Bi3SbSeTe5 (space group Cm) was studied in HSE06@PBE, where its calculated smallest direct gap equals 0.413 eV.

SiGe₅ (space group #119) (at a pressure of 3 GPa) was studied in HSE06@PBE, where its calculated smallest direct gap equals 0.942 eV.

zinc-blende CdS (space group F-43m) (-0.5% biaxial strain in the (001) plane) was studied in DFT-LDA, where its calculated smallest direct gap equals 0.903 eV. Measurements on unstrained CdS (sphalerite, F-43m) find a band gap of 2.4 eV.

LiScF4 (space group R-3m) (on the lattice of LiGaF4) was studied in PW91, where its calculated smallest direct gap equals 5.823 eV.

Within r2SCAN meta-GGA, a two-dimensional (2D) nanosheet of Co₂Cl₃Br₃ is found to have a calculated smallest direct gap of 1.679 eV.

Within r2SCAN+rVV10, 3R graphite (C) (initialized in the C2/m phase) (remark: doubtful: the gap is so narrow that the bands may be crossed or inverted) is found to have a calculated smallest direct gap of 0.036 eV. Experimentally, C (diamond, Fd-3m) has a smallest direct gap of 7.02 eV (single crystal, 295 K, type IIb, optical).

Within HSE06@PBE, HfZr₂GeO₈ (space group #115) is found to have a calculated smallest direct gap of 2.265 eV.

Within GW (G0W0 from PBEsol), HfZrO₄ (space group #7) (-1.5% isotropic strain within the (001) plane) is found to have a calculated smallest direct gap of 5.874 eV.

Sr₂PtSeO₆ (space group #12) was studied in GW (G0W0 from PBE), where its calculated smallest direct gap equals 4.178 eV.

Pb2ZrTiO6 (space group Pmm2) (+1.5% biaxial strain in the (010) plane, other dimensions held) was studied in HSE06 hybrid DFT, where its calculated smallest direct gap equals 3.639 eV.

Al₂AsSb (space group #160) (-2% axial strain in the [112̄0] direction) was studied in PBE0, where its calculated smallest direct gap equals 1.664 eV.

SnSi₂O₆ (space group #5) (-2.4% (001) biaxial strain, out-of-plane dimension fixed) was studied in revTPSS, where its calculated smallest direct gap equals 3.579 eV.

Within HSE06@PBE, La₃LuO₆ (space group #156) is found to have a calculated smallest direct gap of 5.973 eV.

Within HSE06 hybrid DFT, CuSn₂SbBr₈ (space group #99) is found to have a calculated smallest direct gap of 1.553 eV.

Sc₂Ge₂Te₅ (space group #164) was studied in DFT-LDA, where its calculated smallest direct gap equals 0.792 eV.

Within DFT-LDA, Al₅InN₆ (space group #164) (+1.8% shear, axes [11̄00] and [0001]) is found to have a calculated smallest direct gap of 3.501 eV.

A sheet of Mo2SeTe3 (-1% uniaxial strain along a shortest lattice vector) was studied in HSE06 hybrid DFT, where its calculated smallest direct gap equals 1.680 eV.

Within GW (G0W0 from PBE), MgZnO2 (space group P3m1) is found to have a calculated smallest direct gap of 3.709 eV. In the lab, MgZnO2 (alloy, P63mc) shows a band gap of 4.5 eV (film).

Within PBEsol0, PbHgSe2 (space group P-6m2) is found to have a calculated smallest direct gap of 0.719 eV.

cubic Cs₃Sb (-3% axial strain in the [110] direction) was studied in HSE06@PBE, where its calculated smallest direct gap equals 1.526 eV. Measurements on unstrained Cs3Sb (alloy, Fd-3m) find a band gap of 1.6 eV (300 K).

Within r2SCAN meta-GGA, MgZnGe₂O₆ (space group #146) is found to have a calculated smallest direct gap of 3.934 eV.

Within HSE06@PBE, clinocervantite (SbO₂) (+3% axial strain in the [100] direction) is found to have a calculated smallest direct gap of 3.260 eV. In experiments on unstrained SbO2 (Pna21), the band gap is 3.26 eV (powder, UV-vis absorption at room temperature).

Within r2SCAN meta-GGA, InGa₅Al₂N₈ (space group #119) is found to have a calculated smallest direct gap of 2.282 eV.

spinel CdIn₂O₄ (+1.5% isotropic strain within the (001) plane) was studied in HSE06@PBE, where its calculated smallest direct gap equals 2.466 eV.